- MnFePtNi (space group P4mm): r2SCAN (remark: not the ground state) theoretical electronic band gap 0.00 eV
- VReS₂Se₂, two-dimensional (2D) nanosheet, cell parameters taken from MoReS₂Se₂: PBEsol theoretical electronic band gap 1.09 eV
- InGa₃TeSe₃ (space group P3m1): HSE06 theoretical electronic band gap 0.60 eV
- Ti₄CN₃ (space group Cmmm), (100) biaxial strain, ε∥ = +1%, ε⊥ = 0: AM05 theoretical electronic band gap 0.00 eV
- Cd₂SSe (space group P3m1), P3m1 ordered phase, 12% dissimilar pairs: PBE0@PBE theoretical electronic band gap 2.20 eV
- gamma-InSe (space group R3m): HSE06@PBE theoretical electronic band gap 0.85 eV [experiment: band gap 1.25 eV (γ, single crystal, 298 K, PL peak energy, exfoliated multilayer flake about 20 nm thick, photoluminescence)]
- SnPbBr₄ (space group P2/m), strained +5.4% in shear between [010] and [001]: GW (G₀W₀@LDA) theoretical electronic band gap 3.10 eV
- Ge₃SiO₈ (space group C2/m), uniaxial strain ∥ [100]: -2.4%, transverse dimensions constant: HSE06 theoretical electronic band gap 4.63 eV
- strontium magnesium fluoride (space group P4/nmm): PBE0 theoretical electronic band gap 8.89 eV
- Cd4Pb2S3Se3 (space group P3m1): HSE06 theoretical electronic band gap 1.80 eV
- TiTaNbN₃ (space group I4mm): PBEsol theoretical electronic band gap 0.00 eV
- WMoSe₄ (space group P6̄m2), -1.5% equibiaxial strain in (0001): r2SCAN theoretical electronic band gap 0.94 eV [experiment: Mo0.5W0.5Se2 (monolayer, P63/mmc): optical gap 1.57 eV (monolayer, 300 K, photoluminescence)]
- SrPbNb2O6 (space group P4/mmm), +2% uniaxial strain along [001]: PBEsol theoretical electronic band gap 0.00 eV
- HfSnO₄ (space group Cmmm), +1% equibiaxial strain in (001): HSE06@PBE theoretical electronic band gap 4.09 eV
- LaYAl2O6 (space group P4/mmm): optB88-vdW theoretical electronic band gap 3.21 eV
- In₃Al₂P₅ (space group R3m), uniaxial strain ∥ [0001]: +2.4%, transverse dimensions constant: PBEsol theoretical electronic band gap 0.95 eV [experiment: In3Al2P5 (alloy, P63mc): band gap 2.23 eV (nanostructure, 300 K, photoluminescence)]